First-principles data

PBEsol gives a (100) slab of layered perovskite Sr2RuO4 (5.7 Å thick film) a work function φ of 3.38 eV.
PET-OMat-S (machine-learned potential) gives Au substituting for Cu in YNi3Cu2 [P6/mmm] (1 in 12) a substitutional energy of -0.11 eV.
r2SCAN gives a Li-for-Cu substitution in MgCu2SbS4 [#121] (substituted fraction x = 1/8) a cell length a of 5.585 Å, a c-axis lattice parameter of 11.01 Å, an average of the 4 shortest interatomic distances from the doping site of 2.422 Å and a ΔV_atom/V_atom of 0.801 %.
PBEsol gives CaLa2Pd2 [P4/mbm] (remark: without LO-TO splitting) a highest Γ-point phonon frequency of 186 cm⁻¹.
PBEsol predicts that TiAl3-type VPd3 (remark: not the ground state) has a cell volume per atom of 14.0 Å³ per atom. In the lab, it shows a volume of 14.34 Å³/atom (diffraction).
r²SCAN+D3(BJ)-ATM gives the (100) surface of Sc4Ga2O [I4/mmm] (10.4 Å film) an E_surf of 1.64 J/m2.
PBEsol predicts that Li2BaSiSTe2Se [Cm] has a ⟨d_NN⟩ for Se of 2.278 Å and a ⟨d_NN⟩ for Te of 2.512 Å.
r²SCAN+SOC predicts that the (010) surface of Cd2ZnS2Te [Cm] (8.3 Å film) has an electron affinity χ of 3.77 eV.
LAK predicts that a neutral Ge-on-Nb antisite in NbPtGe [P-6m2] (36-atom cell, from the pure elements) (remark: doubtful: it includes the strain energy of another functional's geometry) has a formation energy E_f of 2.11 eV.
PBEsol predicts that a neutral La-site vacancy in LaZn4 [#63] (supercell of 30 atoms) has a density of states N(E) averaged over approximately E_F ± 0.4 eV of 0.609 states/eV per atom.
LDA gives the (11-20) surface of CdIn4Sb4S [R3m] (9.1 Å film) an electron affinity χ of 4.07 eV.
HSE06+D3(BJ) predicts that MoW2ZrS6Te2 [#44] has a density of states N(E) averaged over approximately E_F ± 0.4 eV of 0.281 states/eV per atom.